DFT results

Cs3RbAg2P2 (#6) by r2SCAN+rVV10 => hole effective mass at 4° from [10−1] 1.1 m_0, hole mass along the b-axis 2.4 m_0, hole effective mass at 2° from [101] 3.1 m_0
CaY5Mg6 (Immm) by r2SCAN => electron occupation of the 4d subshell per yttrium atom 2.5, Y 4d-band center vs. E_F (occupied states) -1.07 eV
K2TlCeCl6 (#14) by r2SCAN+U => calculated direct band gap 2.15 eV, calculated band-gap energy (incl. SOC) 2.06 eV
TiPd5In4 (#123) by r2SCAN => Bader partial charge averaged over Ti sites 1.54 e, Bader partial charge averaged over Pd sites -0.76 e, Bader partial charge averaged over In sites 0.56 e
quadruple perovskite Cu3CdFe4O12 by r2SCAN+U => average volume per atom 9.9 Å3/atom
KMoP2O7 (#14) by r2SCAN+U => average volume per atom 14.1 Å3/atom [experiment: volume 13.86 Å³/atom (diffraction)]
9R Na (R-3m) by r2SCAN => product of resistivity and electron mean free path along the least favourable axis 14.6 ×10⁻¹⁶ Ω m²
LiSH·H2O (#12) by r2SCAN+rVV10 => average Bader volume of Li 3.5 Å³, average Bader volume of O 20.4 Å³, average Bader volume of H 3.6 Å³, average Bader volume of S 33.8 Å³
Rb2LiCoO4 (#70) by r2SCAN+U => electron effective mass along the b axis 9.2 m_0, a-axis electron effective mass 15 m_0
SnSe5 (C2/m) by r2SCAN + SOC => SOC-corrected r2SCAN band gap 0.51 eV
Cd2TeO5 (#15) by r2SCAN shifted to the HSE06 gap => refractive index for 589 nm light polarised at an angle of 48° to the a-axis 2.04, n(589 nm) at 28° from c 2.06, index of refraction along b at a wavelength of 589 nm 2.08
SmMn(SeO3)2Cl (P-1) by r2SCAN+U => distance between the nearest selenium and oxygen atoms 1.70 Å, distance between the nearest manganese and oxygen atoms 2.16 Å, distance between the nearest samarium and oxygen atoms 2.36 Å, distance between the nearest manganese and chlorine atoms 2.65 Å